Calculations on N substituting for O (site 6 of 10) in Ta3VO10 in Pm (10% N) with r²SCAN (remark: doubtful) yield a unit-cell parameter a of 3.936 Å and a change in average atomic volume of 1.367 %.

Calculations on a Ru substitutional on Co (RuCo) in Fe2CoNi in Pmmm, No. 47 (25% Ru) with GGA-PBEsol yield a unit-cell parameter a of 2.474 Å, a lattice constant b of 3.513 Å, a c lattice constant of 4.958 Å, a ⟨d⟩ from the doped site to its 12 NNs of 2.497 Å and a change in average atomic volume of 0.041 %.

With GGA-PBEsol, we obtain for a Sn substitutional on In (SnIn) (site 5 of 5) in In5GaSb6 in Pm, No. 6 (10% Sn) a unit-cell parameter a of 7.944 Å, a lattice constant b of 4.583 Å, a c lattice constant of 11.20 Å, a ⟨d⟩ from the doped site to its 4 NNs of 2.880 Å and a change in average atomic volume of 0.972 %.

In the lab, SiO2 (P41212) shows a = 4.97, c = 6.92 Å (α cristobalite). With DFT-LDA, we obtain for low cristobalite (silicon(IV) oxide) a unit-cell parameter a of 4.956 Å and a c lattice constant of 6.887 Å.

With GGA-PBE, we obtain for a Ti substitutional on vanadium (Ti_V) in AlB2-type vanadium diboride (1 in 8) a unit-cell parameter a of 3.004 Å, a c lattice constant of 3.059 Å, a ⟨d⟩ from the doped site to its 12 NNs of 2.322 Å and a change in average atomic volume of 1.015 %.

Calculations on Y2Sc3N5 in R-3m with GGA-PBEsol yield a unit-cell parameter a of 3.275 Å and a c lattice constant of 40.08 Å.

Measurements on Ga4GeO8 (C2/m) find a = 12.169, b = 3.005, c = 9.414 Å (diffraction, on the paper's own axes). With r²SCAN, we obtain for alpha-Ga4GeO8 a unit-cell parameter a of 12.24 Å, a lattice constant b of 3.013 Å and a c lattice constant of 9.421 Å.

In experiments on TiC (Fm-3m), the density is 4.94 g/cm³ (theoretical density). Calculations on zinc-blende TiC in F-43m with GGA-PBE yield a unit-cell parameter a of 4.729 Å, a mass density of 3.760 g/cm3, a ⟨dNN⟩ of 2.048 Å and a closest atom–atom distance of 2.048 Å.

With GGA-PBEsol, we obtain for an Al substitutional on Ga (AlGa) (next to 2 P and 2 Sb) in Ga3PAsSb in Imm2, No. 44 (1 in 15) a unit-cell parameter a of 4.055 Å, a lattice constant b of 4.057 Å, a c lattice constant of 17.24 Å, a ⟨d⟩ from the doped site to its 4 NNs of 2.510 Å and a change in average atomic volume of 0.229 %.

With GGA-PBE, we obtain for a two-dimensional (2D) nanosheet of BaBiS2F a unit-cell parameter a of 4.158 Å, a ⟨dNN⟩ of 2.638 Å, a distance between the outermost atomic planes of 11.45 Å and an average distance from Ba to its 4 nearest neighbors of 2.640 Å.

Calculations on GePbCSn in R3m, No. 160 with rev-vdW-DF2 yield a unit-cell parameter a of 4.056 Å and a c lattice constant of 20.42 Å.

With GGA-PBEsol, we obtain for Na substituting for Ti in Ti2ZrN3 in I4/mmm (1 in 10) a unit-cell parameter a of 3.087 Å, a c lattice constant of 13.07 Å, a ⟨d⟩ from the doped site to its 6 NNs of 2.272 Å and a change in average atomic volume of 0.897 %.